With QSGW, we obtain for rhombohedral lanthanum oxyfluoride [R$\bar{3}$m, No. 166] a calculated smallest direct gap of 7.456 eV. Calculations on MnPtCo$_{2}$ [Pmmm, No. 47] with PBEsol (remark: not the ground state) yield a calculated band gap of 0.0 eV. With r²SCAN, we obtain for Mn2Ge [P63/mmc] (-2% uniaxial strain along [0001]) a net moment of 1.9 μB per atom. With PBEsol, we obtain for Sn$_{2}$LiCl$_{5}$ [P1, No. 1] (+2% (001) biaxial strain) a mean electron mass of 0.78 electron masses. With PET-OMAD-S (machine-learned potential), we obtain for Zn$_{2}$BaSi$_{2}$O$_{7}$ [Cmcm, No. 63] (applied [100]–[001] shear of +4.5%) an energy relative to the unstrained cell of 4.129 meV/atom and a shear stress of 2.087 GPa. Calculations on ScZn$_{2}$PN$_{4}$ [I$\bar{4}$, No. 82] with r²SCAN yield a volume of 11 Å³ per atom. With PBEsol, we obtain for CoPtNi6Si8 [Pm] (-3% biaxial strain in the (001) plane, other dimensions held) a density of states within about 0.4 eV of the Fermi level of 0.255 states/eV per atom, an energy relative to the unstrained cell of 31.03 meV/atom and a mean in-plane stress, positive in tension of -14.35 GPa. Calculations on Ga$_{4}$NAsSb$_{2}$ [P3m1, No. 156] with PBEsol yield a calculated band gap of 0.0 eV. Calculations on Ni$_{8}$Pd$_{2}$CoMn [P$\bar{1}$, No. 2] (+1.6% (001) biaxial strain) with r²SCAN yield a volume of 12 Å³ per atom. Calculations on HfSnSe2Te2 [Cm] (on the lattice of HfTiSe2Te2) with MS-PBEl yield a density of states within about 0.2 eV of the Fermi level of 0.221 states/eV per atom. With PBEsol, we obtain for TiHf$_{3}$N$_{2}$ [Amm2, No. 38] (-1% (001) biaxial strain) a volume of 14 Å³ per atom. With r²SCAN, we obtain for Al$_{7}$InAs$_{7}$P [Cm, No. 8] a hole mass (harmonic mean over directions) of 0.305 m_e. Calculations on Pd2In3 [P-3m1] (+2.4% biaxial strain in the (0001) plane, other dimensions held) with WC+SOC yield a calculated band gap of 0.0 eV. With r²SCAN, we obtain for Pt2SSeTe2 [R3m] a density of states within about 0.2 eV of the Fermi level of 0.417 states/eV per atom. Calculations on Sn2BiSbTe5 [P1] (P1 order with 33% unlike pairs) with r²SCAN yield a density of 6.394 g/cm³, a mean distance to the nearest neighbour of 2.979 Å, a lattice constant a of 7.705 Å, a lattice constant b of 7.717 Å and a lattice constant c of 11.80 Å. Calculations on Al$_{4}$NiLa$_{2}$Si$_{2}$ [I4/mmm, No. 139] with MACE-MPA-0 (machine-learned potential) yield a bulk modulus of 76 GPa. Calculations on hexagonal Gd2O3 [P-3m1] with HSE06 (remark: doubtful: the k-points may have missed a band edge, or a crossing of bands) yield a calculated band gap of 5.6 eV. Experimentally, Gd2O3 (Ia-3) has a band gap of 5.6 eV. Calculations on an isolated sheet of NpSO$_{5}$ with SOGGA yield an energy of formation of -2.0 eV per atom. With PBEsol, we obtain for Cr4Ge2CN [P-3m1] (spins ferromagnetic) an energy of formation of -0.3 eV per atom. Calculations on ZnPd$_{2}$Mg [Fm$\bar{3}$m, No. 225] with PBEsol yield an energy of formation of -0.6 eV per atom. With r²SCAN, we obtain for NiAs-type vanadium monosulfide a volume of 13 Å³ per atom. In experiments on it, the volume is 14.21 Å³/atom (diffraction). Calculations on AlCu$_{3}$Co$_{4}$ [Cm, No. 8] with MACE-MPA-0 (machine-learned potential) yield a volume of 12 Å³ per atom. With HSE06, we obtain for V$_{6}$PdPtSi$_{4}$ [Pm, No. 6] (uniaxially strained by -3% along [010], zero transverse strain) a calculated band gap of 0.0 eV. Calculations on ZnIrLaCa [Amm2, No. 38] (-0.75% uniaxial strain parallel to [001]) with HSEsol+SOC yield a volume of 24 Å³ per atom.